Computed values

crystal  symmetry  functional  remark  result  lab value
CuNi₄O₈  No. 8  r2SCAN+U  the magnetic order is undecided  maximum on-site magnetic moment 1.60 μ_B; saturation magnetic polarisation J_s 0.09 T  -
ordered CoSe₁.₅S₀.₅  No. 148  DFT (r2SCAN)  -  maximum on-site magnetic moment 1.21 μ_B; saturation magnetic polarisation J_s 0.24 T; abs((N_↑ − N_↓)/(N_↑ + N_↓)) at E_F 100 %; energy by which FM order is favored over the best competing order 71 meV per magnetic atom  -
Gd₃PdAl₅  No. 189  DFT (PBE)  -  maximum on-site magnetic moment 7.03 μ_B; saturation magnetic polarisation J_s 0.43 T; abs((N_↑ − N_↓)/(N_↑ + N_↓)) at E_F 1 %; energy by which FM order is favored over the best competing order -9 meV per magnetic atom  -
Sc₂Mn₄SiP₂  No. 38  DFT (r2SCAN)  -  maximum on-site magnetic moment 3.90 μ_B; saturation magnetic polarisation J_s 0.42 T; abs((N_↑ − N_↓)/(N_↑ + N_↓)) at E_F 3 %; energy by which FM order is favored over the best competing order -43 meV per magnetic atom  -
KCuMn2F6  R32  DFT (r2SCAN)  -  maximum on-site magnetic moment 4.17 μ_B; saturation magnetic polarisation J_s 0.00 T; energy by which FM order is favored over the best competing order -41 meV per magnetic atom  -
Ag₂MnSnTe₄  No. 121  DFT (r2SCAN)  -  maximum on-site magnetic moment 4.39 μ_B; saturation magnetic polarisation J_s 0.00 T  -
V₂Ru₂C  No. 194  DFT (r2SCAN)  -  maximum on-site magnetic moment 0.44 μ_B; saturation magnetic polarisation J_s 0.22 T; abs((N_↑ − N_↓)/(N_↑ + N_↓)) at E_F 10 %; energy by which FM order is favored over the best competing order 2.5 meV per magnetic atom  -
ScMnCo3Ni  R3m  DFT (r2SCAN)  -  maximum on-site magnetic moment 3.86 μ_B; saturation magnetic polarisation J_s 1.31 T; abs((N_↑ − N_↓)/(N_↑ + N_↓)) at E_F 69 %; energy by which FM order is favored over the best competing order 71 meV per magnetic atom  -
NiMnP2O7  C2  r2SCAN+U  -  maximum on-site magnetic moment 4.24 μ_B; saturation magnetic polarisation J_s 0.00 T; energy by which FM order is favored over the best competing order -3 meV per magnetic atom  -
LuMnB₂  No. 62  DFT (r2SCAN)  -  maximum on-site magnetic moment 2.40 μ_B; abs((N_↑ − N_↓)/(N_↑ + N_↓)) at E_F 0.0 %  -
Pb₆Cr₂O₉  No. 155  DFT (r2SCAN)  -  maximum on-site magnetic moment 2.16 μ_B; saturation magnetic polarisation J_s 0.00 T; energy by which FM order is favored over the best competing order -317 meV per magnetic atom  -
Mn4BeAl3  P4/mmm  DFT (r2SCAN)  -  maximum on-site magnetic moment 3.18 μ_B; saturation magnetic polarisation J_s 0.00 T; abs((N_↑ − N_↓)/(N_↑ + N_↓)) at E_F 0.0 %; energy by which FM order is favored over the best competing order -25 meV per magnetic atom  -
RbFePdF₆  No. 216  r2SCAN+U  -  maximum on-site magnetic moment 4.02 μ_B; saturation magnetic polarisation J_s 0.25 T; energy by which FM order is favored over the best competing order 69 meV per magnetic atom  -
Mn₂NbN₃  No. 9  DFT (r2SCAN)  -  maximum on-site magnetic moment 3.69 μ_B; saturation magnetic polarisation J_s 0.00 T; energy by which FM order is favored over the best competing order -265 meV per magnetic atom  -
SrOsSiO5  C2/c  DFT (r2SCAN)  -  maximum on-site magnetic moment 0.60 μ_B; saturation magnetic polarisation J_s 0.00 T; energy by which FM order is favored over the best competing order -92 meV per magnetic atom  -
CsMnF₃  No. 194  r2SCAN+U  -  maximum on-site magnetic moment 4.24 μ_B; saturation magnetic polarisation J_s 0.00 T; energy by which FM order is favored over the best competing order -24 meV per magnetic atom  CsMnF3 (Pm-3m): ordered moment = 4.77 μB (for Mn, 10 K, neutron powder diffraction)
Li2Fe5S8  P2  r2SCAN+rVV10  -  maximum on-site magnetic moment 3.40 μ_B; saturation magnetic polarisation J_s 0.16 T  -
MoFe₂B₄  No. 71  DFT (r2SCAN)  -  maximum on-site magnetic moment 1.92 μ_B; saturation magnetic polarisation J_s 0.00 T; abs((N_↑ − N_↓)/(N_↑ + N_↓)) at E_F 0.0 %; energy by which FM order is favored over the best competing order -86 meV per magnetic atom  -
Fe₈N₇  No. 160  DFT (r2SCAN)  -  maximum on-site magnetic moment 3.21 μ_B; saturation magnetic polarisation J_s 0.00 T; abs((N_↑ − N_↓)/(N_↑ + N_↓)) at E_F 0.0 %  -
Au4IrO4  I4/m  DFT (r2SCAN)  -  maximum on-site magnetic moment 0.94 μ_B; saturation magnetic polarisation J_s 0.00 T; abs((N_↑ − N_↓)/(N_↑ + N_↓)) at E_F 0.0 %; energy by which FM order is favored over the best competing order -71.6 meV per magnetic atom  -
Ca₂Mn₃Si₅N₁₀  No. 1  DFT (r2SCAN)  -  maximum on-site magnetic moment 3.92 μ_B; saturation magnetic polarisation J_s 0.00 T; energy by which FM order is favored over the best competing order -204 meV per magnetic atom  -
CeY2Si2  P4/mbm  DFT (PBE)  -  maximum on-site magnetic moment 0.58 μ_B; saturation magnetic polarisation J_s 0.11 T; abs((N_↑ − N_↓)/(N_↑ + N_↓)) at E_F 27 %; energy by which FM order is favored over the best competing order 5 meV per magnetic atom  -
TlFeBr3  Pnma  r2SCAN+U+rVV10  -  maximum on-site magnetic moment 3.61 μ_B; saturation magnetic polarisation J_s 0.00 T; energy by which FM order is favored over the best competing order -2 meV per magnetic atom  -
NiSnF₆  No. 148  DFT (r2SCAN)  -  maximum on-site magnetic moment 1.73 μ_B; saturation magnetic polarisation J_s 0.00 T; energy by which FM order is favored over the best competing order -2 meV per magnetic atom  -